Calculated properties

Crystal	Space group	observed	Method	Result
Li₂TaVO₆	R3	-	DFT (PBEsol)	direction-averaged hole mass m_h (harmonic mean) 1.811 m_0
cubic CsPbCl3	Pm-3m	volume 35.22 Å³/atom (diffraction)	DFT (r2SCAN)	mean atomic volume 36.6 Å³ per atom